{"compound": "Ni₂Au", "space_group": "C2/m", "method": "DFT (LDA)", "calculated band gap [eV]": 0.00}
{"compound": "Al₆PAs₅", "space_group": "P3m1", "method": "DFT (LDA)", "calculated max. energy gap near EF [eV]": 1.264, "calculated energy separation between the highest filled and lowest empty states [eV]": 1.264}
{"compound": "K₂PdCl₄", "space_group": "P4/mmm", "method": "rSCAN", "electron band mass [mₑ]": 1.00}
{"compound": "rock-salt SrO(001) surface", "space_group": "Fm-3m", "system": "t_film = 12.8 Å", "method": "HSE06@PBE", "CBM depth below vacuum [eV]": 1.01, "experiment": "SrO (Fm-3m): electron affinity 1 eV"}
{"compound": "Li₂MnFeV₂O₈", "space_group": "C2/m", "method": "DFT-PBEsol", "remark": "doubtful", "volume per atom [Å³/atom]": 10.7}
{"compound": "Y4Ti3SnO14", "space_group": "R-3m", "method": "TPSS", "volume per atom [Å³/atom]": 12.1}
{"compound": "K₂AgGaF₆", "space_group": "Fm-3m", "method": "PBE0@PBE", "calculated band gap [eV]": 5.01}
{"compound": "ordered Cd₀.₅Zn₀.₅S(11-20) surface", "space_group": "P3m1", "system": "t_film = 5.9 Å", "method": "DFT (r2SCAN)", "mean nearest-neighbor separation [angstrom]": 2.335, "slab thickness d between the centres of the outermost atoms [angstrom]": 4.401, "closest atom–atom distance [angstrom]": 2.247}
{"compound": "InGaP2", "space_group": "P3m1", "system": "(11-20) surface, 4.0 Å film", "method": "DFT-PBE", "CBM depth below vacuum [eV]": 3.73}
{"compound": "cotunnite-type SrH₂", "method": "RPBE", "remark": "doubtful: it includes the strain energy of another functional's geometry", "formation energy per atom [eV per atom]": -0.46, "experiment": "formation enthalpy -42.3 kcal/mol (distorted PbCl2 type)"}
{"compound": "Ni₂SbTe₂(11-20) surface", "space_group": "P6₃/mmc", "system": "t_film = 3.9 Å", "method": "DFT-PBE", "vacuum work function [eV]": 4.35}
{"compound": "ordered W₀.₅Mo₀.₅N", "space_group": "Pmm2", "method": "DFT-PBEsol", "volume per atom [Å³/atom]": 10.0}
{"compound": "Ti2PtNiSi2", "space_group": "P21/m", "system": "(010) surface, 7.4 Å film", "method": "DFT-PBEsol", "vacuum work function [eV]": 4.62}
{"compound": "TaMoN", "space_group": "P4/nmm", "system": "P substituting for N, 1 in 8", "method": "RPBE", "density of states N(E) averaged over approximately EF ± 0.4 eV [states/eV per atom]": 0.280}
{"compound": "trigonal PtBi₂", "space_group": "P31m", "system": "point defect Sb_Bi (site 1 of 3), substitution level 1/18", "method": "DFT-PBE", "a [angstrom]": 6.691, "unit-cell edge length c [angstrom]": 6.250, "average distance from the impurity site to the 3 nearest atoms [angstrom]": 2.664, "relative change in mean atomic volume [%]": -0.605}
{"compound": "ScAlO₃", "space_group": "R3c", "method": "rigid-ion Morse (force field)", "compression modulus [GPa]": 211, "experiment": "ScAlO3 (Pnma): bulk modulus 218 GPa (isothermal equation of state from diffraction to 5.2 GPa)"}